Computed values

- Ta3In (001) (P4/mmm, No. 123): r²SCAN (remark: on the Ta side of (001), with the saddle 0.51 eV below the gas) barrier to splitting gaseous H2O in r2SCAN 0.00 eV
- NbSe2Br2 (001) (P-1, No. 2): r²SCAN+rVV10 surface energy 0.13 J/m²
- Sc5SbTe4 (I4/m): RPBE (remark: −0.16 eV on another face) adsorption energy of N by RPBE 0.08 eV
- CsUF6 (R-3), (11-20) surface: the study of adsorption in HSE06+D4 (starting from r²SCAN+rVV10's structures) adsorption energy of CO by HSE06+D4 -0.18 eV
- L12 MnPt3 (111) (Pm-3m, No. 221): PET-MAD, on structures that it relaxed and DFT didn't (remark: on (111), C next to Mn, H to Mn and Pt) barrier to splitting gaseous CH4 by a learned potential, which relaxed the structures 0.256 eV, barrier to splitting adsorbed CH4 by a learned potential, which relaxed the structures 0.50 eV, transition-state energy for splitting CH4 by a learned potential, which relaxed the structures 0.26 eV
- AcMg4Ga2 (Cmmm): r²SCAN energy of formation -0.35 eV per atom
- Y4BS3 (Cmmm): r²SCAN+rVV10 net moment 0.00 μB per atom
- ZrSn2Se4 (110) (Pbam, No. 55): r²SCAN+rVV10 ionization potential 4.78 eV
- CdGeAsP (I212121): r²SCAN+rVV10 electrons' distance to the next band at their edge 0.78 eV, holes' least distance to the next band, among the states near their edge 0.11 eV, hole mass in the lightest direction 0.18 mₑ, hole mass in the heaviest direction 0.45 mₑ, distance from the holes' edge to the other spin's 0.00 eV, holes' distance to the next band at their edge 0.18 eV
- ordered CuGa0.9375Al0.0625TeS (P1, No. 1): r²SCANh volume 22.6 Å³ per atom
- Pb3(PO4)2 (C2/c): HSE06 volume 15.6 Å³ per atom [experiment: volume 15.05 Å³/atom (diffraction)]
- SrMg2Ga2N4 (P4/m, No. 83), carriers: holes: HSE06 hole mass in HSE06, in the lightest direction 0.69 mₑ, hole mass in HSE06, in the heaviest direction 9.05 mₑ, assured density-of-states mass of the holes in HSE06 2.69 mₑ, complexity factor of the holes in HSE06 2.7, assured complexity factor of the holes in HSE06 1.9, least vertical distance from the holes' band to the next, near its edge, in HSE06 0.02 eV